First-principles data

## PtS₂Se₂Ti (space group C2/m, no. 12)
PBE+D3(BJ) results
remark: doubtful
density of states within about 0.2 eV of the Fermi level: 0.179 states/eV per atom

## ordered Sn₀.₅Ge₀.₂₅Si₀.₂₅ (space group P4̄m2, no. 115), at a pressure of 1.5 GPa
DFT (PBEsol) results
lattice constant a: 4.246 Å
lattice constant c: 5.988 Å
density: 5.201 g/cm³
mean distance to the nearest neighbour: 2.590 Å
shortest distance from Sn to its first shell of neighbours: 2.583 Å
longest distance from Sn to its first shell of neighbours: 2.613 Å

## Se₂Sn, 2D sheet, ε_biax = +2% in plane
PBEsol+D3(BJ) results
calculated smallest direct gap: 1.045 eV

## AuInTe₂ (space group P6̄m2, no. 187), at a pressure of 0.5 GPa
DFT-LDA results
density of states within about 0.4 eV of the Fermi level: 0.482 states/eV per atom

## ordered Ta₀.₅Nb₀.₅N (space group C2/m, no. 12), at a pressure of 6 GPa
DFT (PBE) results
density of states within about 0.2 eV of the Fermi level: 0.367 states/eV per atom

## Co₅Ru₃Si₈ (space group Cm, no. 8)
DFT (r2SCAN) results
remark: doubtful: it includes the strain energy of another functional's geometry
formation energy: -0.46 eV/atom

## As₅In₆Sb (space group P3m1, no. 156), (112̄0) plane strained biaxially by -1.5%
DFT-LDA results
energy relative to the unstrained cell: 4.120 meV/atom
mean in-plane stress, positive in tension: -1.611 GPa

## Ga₂Li₂Sr (space group I4/mmm, no. 139), (001) plane strained biaxially by +2%
DFT (PBEsol) results
lattice constant a: 4.891 Å
lattice constant c: 9.182 Å
density: 3.643 g/cm³
mean distance to the nearest neighbour: 2.706 Å
longest distance from Ga to its first shell of neighbours: 2.677 Å
strain normal to the (001) plane: -1.126 %

## B1 CdS, at a pressure of 3 GPa
PBE0 results
calculated band gap: 1.73 eV
experiment: CdS (P63mc) at ambient pressure: band gap = 2.5 eV

## Cu₃Mn₃P₂Sb (space group P6̄, no. 174)
DFT (PBE) results
remark: not the ground state
density of states within about 0.2 eV of the Fermi level: 0.598 states/eV per atom
spin polarisation near the Fermi level: -16.51 %
largest spin moment on one atom: 2.771 μB

## Al₂InN₅Sc₂ (space group R3m, no. 160), R3m-type order, 25% pairs of dissimilar atoms
DFT (PBEsol) results
density: 5.286 g/cm³
mean distance to the nearest neighbour: 2.147 Å

## FePt (space group R3̄m, no. 166), [0001]–[11̄00] shear strain: +3%
MEAM (force field) results
energy relative to the unstrained cell: 2.238 meV/atom
shear stress: 1.733 GPa

## GePtSi₃Ti₃ (space group Pm, no. 6)
PET-OMat-S (machine-learned potential) results
volume: 16.2 Å³/atom

## AlGa₂N₄Y (space group Pm, no. 6)
revTPSS results
hole mass (harmonic mean over directions): 1.742 m_e

## AlLa₂O₆Sc (space group R3̄, no. 148), (0001) plane strained biaxially by -1.6%
SCAN results
calculated smallest direct gap: 5.009 eV

## CuGaSeTe (space group P3̄m1, no. 164)
DFT-LDA results
density of states within about 0.2 eV of the Fermi level: 0.622 states/eV per atom

## L12 AuAg3 (space group Pm-3m)
DFT (r2SCAN) results
remark: doubtful
mean Fermi velocity: 11.25 10⁵ m/s

## InAlSb2 (space group Cm), +1% uniaxial strain along [001]
DFT (PBEsol) results
mean electron effective mass: 0.04 m_e

## GeNa₂O₃ (space group Cmc2₁, no. 36)
DFT-LDA results
remark: doubtful: it includes the strain energy of another functional's geometry
formation energy: -2.00 eV/atom

## HfNb₂O₉Pb₃ (space group Cmmm, no. 65), (001) plane strained biaxially by -1%
MACE-MPA-0 (machine-learned potential) results
volume: 13.9 Å³/atom

## Te₅Zn (space group Pmna, no. 53)
DFT (PBEsol) results
density: 7.054 g/cm³
mean distance to the nearest neighbour: 2.906 Å
lattice constant a: 7.718 Å
lattice constant b: 6.260 Å
lattice constant c: 6.853 Å
mean distance from the Zn site to its 6 nearest neighbours: 2.894 Å

## InN₃ScY (space group Cm, no. 8), [001]–[010] shear strain: +1.5%
mBJ results
calculated smallest direct gap: 2.152 eV

## VAsBr (space group Cmmm), at 4 GPa
HSE03 results
largest spin moment on one atom: 2.089 μB

## Ga₂LiRh (space group Fm3̄m, no. 225)
rSCAN results
volume: 13.6 Å³/atom
experiment: volume = 13.55 Å³/atom (diffraction)